BaMnCO3F2 (P63/m): theory against experiment

### Lattice constant a
| source | value | notes |
|---|---|---|
| hybrid DFT (HSE06) | 4.924 Å | calculated |
| DFT (r2SCAN) | 4.915 Å | calculated |
| lab | 4.912 Å | diffraction |

### Volume
| source | value | notes |
|---|---|---|
| r2SCAN+U | 12.89 Å³/atom | calculated |
| r2SCAN+rVV10 | 12.58 Å³/atom | calculated |
| DFT (r2SCAN) | 12.85 Å³/atom | calculated |
| lab | 12.95 Å³/atom | diffraction |

### Lattice constant c
| source | value | notes |
|---|---|---|
| DFT (r2SCAN) | 9.83 Å | calculated |
| hybrid DFT (HSE06) | 10.01 Å | calculated |
| lab | 9.919 Å | diffraction |